Calculated properties

Within PBE, CuY2SnS6 (P-6m2) is found to have a density of states within about 0.2 eV of the Fermi level of 0.372 states/eV per atom.
Within LDA, aragonite CaCO3 (Pnma) is found to have a mean electron effective mass of 1.01 m_e.
Within Stillinger-Weber (force field), trigonal CdHgSSe (P3m1) ((0001) biaxial strain, ε = +1%) is found to have an energy relative to the unstrained cell of 1.786 meV/atom and a mean in-plane stress, positive in tension of 1.069 GPa.
half-Heusler ErNiSb was studied in PBEsol, where its density of states within about 0.2 eV of the Fermi level equals 2.631 states/eV per atom, its mean Fermi velocity equals 0.527 10⁵ m/s, its spin polarisation near the Fermi level equals -92.42 % and its largest spin moment on one atom equals 2.629 μB.
A sheet of CoCrS2Br2 (under an in-plane biaxial strain of +1.6%) was studied in PBEsol, where its largest spin moment on one atom equals 2.772 μB, its energy relative to the unstrained cell equals 4.513 meV/atom and its mean in-plane stress, positive in tension equals 1.766 N/m.
Ti2NbAlC2 (P3m1) (at 9 GPa) was studied in PBE, where its density of states within about 0.4 eV of the Fermi level equals 0.318 states/eV per atom.
Pb6Se5Te (P3m1) was studied in PBE, where its lowest optical phonon at the zone centre (negative if imaginary) equals 18.71 cm⁻¹.
monoclinic MgZnSi2N4 (Pc) (+2.4% [010] uniaxial strain) was studied in TPSS, where its hole mass (harmonic mean over directions) equals 1.134 m_e.
tetragonal TaNbCN (P4/mmm) ((100) biaxial strain, ε = -1.2%) was studied in PET-MAD-S 1.6 (machine-learned potential), where its volume equals 10.9 Å³/atom.
Within LDA (VWN), Sn (Ia-3) is found to have a computed band gap of 0.00 eV. Measurements on Sn (α) find a band gap of 0.0 eV (300 K, direct).
Within PBE, HfWO5 (I4mm) (remark: doubtful) is found to have a mean electron effective mass of 0.46 m_e.
monoclinic Ni8GeSi7 (Pm) ((100) biaxial strain, ε = -1%) was studied in GFN1-xTB (tight binding) (remark: doubtful: it relaxed to a cell whose proportions differ from the given one's by over 8%), where its volume equals 13.8 Å³/atom.
Within SevenNet-0 (machine-learned potential), rhombohedral NaPF6 (R-3) is found to have a volume of 13.7 Å³/atom. Experiment gives NaPF6 (Fm-3m) a volume of 13.79 Å³/atom (diffraction).
Within PBEsol, monoclinic lead cadmium telluride (Pb5CdTe6) (C2/m) is found to have a lattice constant a of 7.793 Å, a lattice constant b of 13.51 Å, a lattice constant c of 7.818 Å, a density of 8.193 g/cm³, a mean distance to the nearest neighbour of 3.114 Å and a β of the conventional cell of 109.5 °.
Within LDA, rhombohedral AlBAsSb (R3m) is found to have a volume of 18.7 Å³/atom.
Within RPBE, ZnPb4Se4S4 (R3m) is found to have a density of states within about 0.4 eV of the Fermi level of 0.583 states/eV per atom.